Computed values

Ti2OsC (No. 107) | DFT (r2SCAN) | volume: 12.9 Å³/atom
FeSeS (No. 14), temperature: 300, grain: 50 | Boltzmann equation in PET-MAD (on a structure that the potential relaxed and DFT didn't) | free path beyond which half of the heat is carried at 300 K by the Boltzmann equation in a learned potential: 64.7 nm | mean lattice thermal conductivity in grains of 50 nm at 300 K by the Boltzmann equation in a learned potential: 9.9 W/(m K)
SrSbBr2F5 (P-1) | r²SCAN+rVV10 with independent particles and HSE06's gap | electronic permittivity by independent particles: 3.76 | spread of the onset of absorption between polarisations: 0.30 eV | limiting solar efficiency of a film 500 nm thick: 10.8 % | absorption coefficient at 589 nm: 0.00 per μm
LiTi2O4 (Imm2) | DFT (r2SCAN) | energy of formation: -3.06 eV/atom
HfTiH3 (No. 67) | DFT (r2SCAN) | energy of formation: -0.49 eV/atom
Pb5Zn8S8 (No. 156) | r²SCAN, for the best-conducting or the mean polarisation (remark: above a zero of ε1 at 3.22 eV that is too damped to count) | energy of the lowest plasmon for the best-conducting or the mean polarisation: 15.78 eV
PNO4 (P21/c) | r²SCAN+rVV10 | volume: 12.9 Å³/atom
BeB2S4 (No. 82) | DFT (r2SCAN) | density: 2.66 g/cm³ | cohesive energy: 4.67 eV/atom
Li2Pd2Sn (R3m) | DFT (r2SCAN) | energy of formation: -0.53 eV/atom
TeO2 (P-421m) | r²SCAN, of the electrons alone, at long wavelengths | birefringence: 0.413 | refractive index: 2.047; vs measured: TeO2 (P41212): refractive index = 2.27 (at 633 nm); TeO2 (tellurite, Pbca): size of the birefringence = 0.35 (single crystal, at 671 nm)
Li2MgBr4 (No. 121) | evGW0 | calculated band gap: 7.87 eV
Y2H2O (No. 164) | DFT (r2SCAN) | lowest optical vibration at Γ: 138 cm⁻¹ | highest vibration at Γ, without the longitudinal shift: 1238 cm⁻¹
Y2RhAu (No. 225) | DFT (PBE) | volume: 21.8 Å³/atom
CsMnCrBr6 (No. 146) | r²SCAN+U+rVV10 | mean electron mass: 0.72 m_e
rhombohedral graphitic C3N4 (R3m) | r²SCAN+rVV10 with independent particles and HSE06's gap | electronic permittivity by independent particles: 4.48 | Abbe number: 20.1 | limiting solar efficiency of a film 500 nm thick: 3.4 % | absorption coefficient at 589 nm: 0.00 per μm
BeSi2As2 (No. 119) | DFT (r2SCAN) | density: 3.72 g/cm³ | cohesive energy: 4.00 eV/atom
Ni3P (No. 146) | DFT (PBEsol) | volume: 10.7 Å³/atom; vs measured: Ni3P (I-4): volume = 10.98 Å³/atom (diffraction)
SiPCl (No. 29) | r²SCAN+D4 | net moment: 0.00 μB/atom
Li5SrSi2 (No. 166) | DFT (r2SCAN) | density: 2.04 g/cm³ | cohesive energy: 2.63 eV/atom | states at Fermi level: 0.338 per eV per atom
Na2AgBi (No. 194) | r²SCAN+rVV10 | density: 5.69 g/cm³ | energy above competing phases: 39 meV/atom | cohesive energy: 2.30 eV/atom | states at Fermi level: 0.02 per eV per atom
BaZnSn3 (No. 107) | phonons alone in r²SCAN, at 300 K | mean free path of electrons at 300 K in r2SCAN: 7.7 nm
RaPb2Cl6 (No. 150) | vdW-DF-cx | energy of formation: -1.75 eV/atom
LiMgZn3P3 (No. 8) | r²SCAN+rVV10 | net moment: 0.00 μB/atom
LuRh3B (No. 221) | r²SCAN+rVV10, for the best-conducting or the mean polarisation | energy of the lowest plasmon for the best-conducting or the mean polarisation: 7.76 eV
NaZnInTe3 (No. 9) | DFT (r2SCAN) | energy above competing phases: 24 meV/atom
Ba2CaUO6 (Fm-3m) | DFT (r2SCAN) | energy of formation: -3.37 eV/atom; vs measured: Ba2CaUO6 (perovskite type): formation enthalpy = -3295.8 kJ/mol (298.15 K, solution calorimetry)
Er3GaS6 (No. 36) | DFT (r2SCAN) | static permittivity: 12.8
HgBeAl2Te5 (No. 1) | DFT (r2SCAN) | calculated band gap: 1.84 eV
SrAl2Te4 (No. 97) | G0W0 with spin-orbit coupling | calculated band gap: 2.55 eV
Rh2CdIn (No. 225) | phonons alone in PBEsol, at 300 K | mean free path of electrons at 300 K: 43.5 nm
Sr2SnSe3S (No. 40) | DFT (r2SCAN) | electronic permittivity by r2SCAN: 5.42
Sr2Pt (No. 62) | DFT (r2SCAN) | share of sunlight that a flat surface absorbs: 45 % | plasmonic quality −ε1/ε2 at 633 nm: 0.68 | reflectance at 633 nm: 61 % | transmittance of daylight through a film 10 nm thick: 49 %